DFT results

Al8C4S3O in R3m; MACE-MPA-0 (machine-learned potential); volume: 15.1 Å³/atom
MgZn3O4 in Pm-3m, #221, point defect P_O (next to 2 Mg and 4 Zn), 1/16 substitution; DFT (r2SCAN) (remark: doubtful: the moment doesn't fit the electron count, so bands are partly filled on this k-mesh); net spin moment of the cell: 0.852 μB; largest spin moment on one atom: 0.165 μB
CdZn5S6 in P3m1, #156, point defect V_S× (site 2 of 6), 48 atoms per supercell; DFT (LDA); calculated widest gap near the Fermi level: 1.442 eV; calculated gap between filled and empty levels: 1.442 eV
GeSi5N8 in I-4, #82, point defect V_Si× (site 1 of 2), relative to the pure elements, supercell of 28 atoms; DFT (LDA); formation energy: 11.14 eV
Hf2SnS6 in C2/m, #12; PET-OMAD-S+D3(BJ) (machine-learned potential); lowest optical phonon at the zone centre (negative if imaginary): 53.79 cm⁻¹
monoclinic HfO2; DFT (PBE); lattice constant a: 5.161 Å; lattice constant b: 5.212 Å; lattice constant c: 5.352 Å; β of the conventional cell: 99.66 °; vs experimental value: a = 5.116, b = 5.172, c = 5.295 Å (on the paper's own axes)
Ta2WSi6 in C222, #21, (001) face, 6.5-Å-thick slab; DFT (PBE); work function: 4.14 eV
Sc2CuAg in Fm-3m, #225; DFT (r2SCAN); density of states within about 0.4 eV of the Fermi level: 0.757 states/eV per atom
CoPtSi2 in Pmc21, (010) surface, 17.7 Å film; DFT (PBEsol); density of states within about 0.2 eV of the Fermi level: 0.295 states/eV per atom
AlB2N2P in Imm2, #44, point defect V_P×, relative to the pure elements, supercell of 30 atoms; DFT (PBE) (remark: doubtful: it includes the strain energy of another functional's geometry); formation energy: -1.35 eV
GaAlSb2 in P3m1, #156, (11-20) face, 4.4-Å-thick slab; r2SCAN+rVV10 (remark: doubtful: it includes the strain energy of another functional's geometry); surface energy: 0.57 J/m2
FeW3Co2Ni2 in Cmm2, #35; DFT (PBEsol); formation energy: 0.03 eV/atom
Li4MgZnSiGeO8 in Pm; DFT (LDA) (remark: doubtful: it includes the strain energy of another functional's geometry); formation energy: -2.48 eV/atom
NbWS4 in Pmma, #51, point defect S_W×, relative to the pure elements, supercell of 24 atoms; rev-vdW-DF2 (remark: doubtful: it includes the strain energy of another functional's geometry); formation energy: 4.47 eV
TiPtSi2 in Pmn2_1, #31, (100) face, 3.6-Å-thick slab; DFT (PBE); mean distance to the nearest neighbour: 2.402 Å; distance between the film's outermost nuclei: 1.905 Å; shortest distance between two atoms: 2.360 Å
Ag2Ti3TeP6O24 in R3, #146, point defect Ti_i×, relative to the pure elements, supercell of 36 atoms; DFT (r2SCAN) (remark: doubtful: it includes the strain energy of another functional's geometry); formation energy: -0.96 eV
Ni2AuSn in Fm-3m, (110) surface, 8.6 Å film; DFT (PBEsol); mean distance to the nearest neighbour: 2.591 Å; distance between the film's outermost nuclei: 6.996 Å; shortest distance between two atoms: 2.562 Å
CrSb2 in Pnnm, #58, (010) face, 6.9-Å-thick slab; DFT (PBEsol) (remark: not the ground state); calculated band gap: 0.00 eV; vs experimental value: bulk CrSb2 (orthorhombic marcasite, Pnnm): band gap 0.14 eV (electrical resistivity)
Ca3BN3 in P4/mmm, #123, (110) face, 5.1-Å-thick slab; SevenNet-l3i5 (machine-learned potential); surface energy: 0.53 J/m2
In2AlN3 in Cmc2_1, #36, (100) face, 10.3-Å-thick slab; DFT (PBE); ionization energy: 5.16 eV
karrooite (MgTi2O5) in Cmcm, #63, (001) face, 15.0-Å-thick slab; rigid-ion Morse (force field); surface energy: 1.41 J/m2
NiCoS2 in P-3m1, #164, (10-10) face, 8.7-Å-thick slab; DFT (LDA); density of states within about 0.2 eV of the Fermi level: 0.906 states/eV per atom
rutile MgF2 in P42/mnm, (101) surface, 7.7 Å film; HSE06@PBE; ionization energy: 10.17 eV
Ti2AlC MAX phase, (10-10) face, 8.0-Å-thick slab; PET-MAD-S 1.6 (machine-learned potential); surface energy: 2.79 J/m2